Simulation summary

[rSCAN] (010) Si3CSn2 surface [Imm2], 5.9 Å thin film (remark: doubtful: it includes the strain energy of another functional's geometry): surface formation energy = 1.03 J/m2
[PBE+D3(BJ)] W2MoS6 [Cm], ultrathin sheet, layer count 2: mean nearest-neighbour distance = 2.405 Å, height difference Δz between the highest and lowest atoms = 9.203 Å, average interlayer spacing = 6.053 Å
[PBE+D3(BJ)] GdYBr6 [C2], sheet, 1 layer: mean nearest-neighbour distance = 2.804 Å, height difference Δz between the highest and lowest atoms = 3.220 Å, cell parameter a = 7.125 Å
[HSE] ScGe2TaO8 [I-4]: calculated band gap = 5.15 eV
[GGA-PBEsol] white tin (tin), (001) slab, 4.0 Å thin film (remark: doubtful): density of states N(E) averaged over approximately E_F ± 0.2 eV = 0.617 states/eV per atom
[GGA-PBE] In2S3 [R-3c], O substituting for S, 1 in 18: cell parameter a = 6.607 Å, unit-cell edge length c = 17.72 Å, average nearest-neighbor distance at the 4-coordinate dopant site = 2.380 Å, change in average atomic volume = -2.557 %
[GGA-PBE] NbWCr2N2 [P4mm], (110) surface, 4.2 Å film (remark: doubtful): work function φ = 4.03 eV
[r²SCAN+D3(BJ)] C54 TiSi2 [Fddd], (001) surface, 10.6 Å film: density of states N(E) averaged over approximately E_F ± 0.2 eV = 0.530 states/eV per atom
[MACE-MPA-0 (machine-learned potential)] NaNbO3 [R3c], (11-20) surface, 5.4 Å film: surface formation energy = 0.65 J/m2
[MACE-MPA-0 (machine-learned potential)] OsPtO4 [Cmmm]: bulk elastic modulus = 194 GPa
[vdW-DF2] (010) nickel monosilicide surface [Pmmn], 6.5 Å thin film: surface formation energy = 1.09 J/m2
[GGA-PBE] Ba2GeSi, (010) film, about 8 Å thick (on the ordered crystal's own axes), with As for the outermost Si: calculated band gap = 0.00 eV
[GGA-PBE] Ti2AlN [P63/mmc], V_{N}^× center, 32-site supercell: avg. 1NN radial relaxation around the defect (+ outward, − inward) = 0.057 Å, largest atomic shift in the host crystal = 0.058 Å
[HSE06@PBE] pyrite-type PtP2 [Pa-3], (001) surface, 11.4 Å film (remark: doubtful: the step to a band edge, which was taken from another method's bands, may not hold here): calculated minimum direct band gap = 0.407 eV
[r²SCAN+D4] zinc-blende GaN [F-43m], neutral N vacancy, 32-atom cell, N-rich (remark: doubtful: it includes the strain energy of another functional's geometry): defect formation energy = 4.57 eV
[r²SCAN] In3PSb2 [Imm2] (remark: doubtful: it includes the strain energy of another functional's geometry): formation energy from the elements = -0.26 eV atom⁻¹
[r²SCAN] GaAl2N3 [Cmc21], Al_{Ga}^× center, 48-site supercell: avg. 1NN radial relaxation around the defect (+ outward, − inward) = -0.049 Å, largest atomic shift in the host crystal = 0.055 Å
[GGA-PBE] HfZrSeS3, ultrathin sheet: E_vac − E_CBM = 5.32 eV
[AM05] ordered Hf0.25Zr0.75O2 [Immm] (remark: doubtful: it includes the strain energy of another functional's geometry): formation energy from the elements = -3.44 eV atom⁻¹
[DFT-LDA] Mn2PtNi [Pmmm] (remark: doubtful): bulk elastic modulus = 286 GPa
[DFT-LDA] MoRuN2 [Pnnm]: calculated band gap = 0.00 eV
[GGA-PBE] CaMoO4 [I41/a], (001) surface, 5.5 Å film: calculated minimum direct band gap = 3.615 eV [measured: bulk CaMoO4 (tetragonal scheelite, I41/a): band gap 3.79 eV (powder, UV-vis diffuse reflectance)]
[SevenNet-l3i5 (machine-learned potential)] Na2Bi2Se3S [Imm2] (remark: doubtful: the cell and its end members may not have kept one structure): NaBiS2–NaBiSe2 mixing energy (I41/amd endmembers as reference) = 6.983 meV/atom
[PW91] GaAl2As3, (010) film, about 12 Å thick ({110} on the underlying cubic axes): ionisation energy = 5.21 eV